DFT results

Formula  Space group  System  Method  Result  observed
Ti2SiGe  Amm2  -  hybrid DFT (HSE06)  DOS near E$_{F}$ (about ±0.2 eV) 0.280 states/eV per atom; Fermi-surface average of v$_{F}$ 3.419 10⁵ m/s  -
Au$_{4}$Al$_{3}$  I4/mmm  strained +3.6% in shear between [110] and [001]  hybrid DFT (HSE06)  DOS near E$_{F}$ (about ±0.2 eV) 0.103 states/eV per atom; energy relative to the unstrained structure 3.392 meV atom⁻¹; τ 1.907 GPa  -
ZrPtNi4  F-43m  at 2.5 GPa  r²SCAN+SOC  DOS near E$_{F}$ (about ±0.2 eV) 0.925 states/eV per atom  -
Ag$_{2}$CuAsTe$_{4}$  I-4  under biaxial strain of +2% in the (110) plane, other dimensions fixed  TM  DOS near E$_{F}$ (about ±0.2 eV) 0.298 states/eV per atom  -
SrCaPt$_{2}$Zn  Imm2  -  DFT (PBEsol)  DOS near E$_{F}$ (about ±0.2 eV) 0.418 states/eV per atom; G$_{VRH}$ 35.12 GPa; VRH Young's modulus 92.16 GPa; polycrystalline Poisson's ratio ν (Hill average) 0.312; polycrystalline P-wave velocity 3.786 km s⁻¹; transverse sound velocity v$_{t}$ of the polycrystalline aggregate 1.979 km s⁻¹  -
TiMoCAs  P6$_{3}$mc  -  r²SCAN-L  DOS near E$_{F}$ (about ±0.2 eV) 0.499 states/eV per atom  -
Fe$_{2}$Pd  Cmmm  -  hybrid DFT (HSE06)  DOS near E$_{F}$ (about ±0.2 eV) 0.434 states/eV per atom; spin polarization ratio near the Fermi energy -57.57 %; largest local magnetic moment (spin contribution) 3.410 Bohr magnetons  -
BaAgN$_{2}$  P4/mmm  -  DFT (r2SCAN)  DOS near E$_{F}$ (about ±0.2 eV) 1.067 states/eV per atom; Fermi-surface average of v$_{F}$ 2.770 10⁵ m/s; orientationally averaged unscreened plasma frequency 3.689 eV; ab-plane unscreened plasma frequency 4.044 eV; Drude plasma frequency for light polarized along c 2.851 eV; mean ρ$_{0}$ × λ over crystal directions 11.80 10⁻¹⁶ Ω m²  -
Sr$_{2}$Al$_{3}$Zn  R-3m  -  DFT (PBEsol)  DOS near E$_{F}$ (about ±0.2 eV) 0.562 states/eV per atom; G$_{VRH}$ 37.35 GPa; VRH Young's modulus 89.68 GPa; C11 102.0 GPa; C12 27.30 GPa; C13 21.68 GPa  -
MgRhZn  Amm2  (100)-plane biaxial strain: +1%  hybrid DFT (HSE06)  DOS near E$_{F}$ (about ±0.2 eV) 0.213 states/eV per atom; energy relative to the unstrained structure 2.189 meV atom⁻¹; ⟨σ$_{∥}$⟩ (tension positive) 2.245 GPa  -
Sn$_{3}$Ge$_{5}$  Pmm2  -  DFT (PBEsol)  DOS near E$_{F}$ (about ±0.2 eV) 0.079 states/eV per atom  -
YRhAgZn  F-43m  -  DFT (r2SCAN)  DOS near E$_{F}$ (about ±0.2 eV) 0.557 states/eV per atom; Fermi-surface average of v$_{F}$ 5.723 10⁵ m/s  -
LaNiAl$_{3}$  I4mm  -  DFT (PBEsol)  DOS near E$_{F}$ (about ±0.2 eV) 0.583 states/eV per atom; G$_{VRH}$ 50.23 GPa; VRH Young's modulus 127.4 GPa; C11 163.2 GPa; C12 38.68 GPa; C13 70.15 GPa  -
In$_{2}$Al$_{2}$N$_{3}$P  P3m1  -  DFT (r2SCAN)  DOS near E$_{F}$ (about ±0.2 eV) 0.135 states/eV per atom  -
V$_{2}$CSe$_{2}$  R-3m  with the lattice vectors of Nb$_{2}$CSe$_{2}$  rVV10  DOS near E$_{F}$ (about ±0.2 eV) 0.474 states/eV per atom  -
L10 CoPt  -  +2.4% strain along [110], no Poisson relaxation  DFT (r2SCAN)  DOS near E$_{F}$ (about ±0.2 eV) 0.807 states/eV per atom; Fermi-surface average of v$_{F}$ 4.370 10⁵ m/s; spin polarization ratio near the Fermi energy -64.50 %; largest local magnetic moment (spin contribution) 2.202 Bohr magnetons; energy relative to the unstrained structure 7.119 meV atom⁻¹; applied uniaxial stress (σ > 0 for tension) 5.961 GPa  CoPt (P4/mmm): ordered moment = 1.7 μB (for Co, on a powder)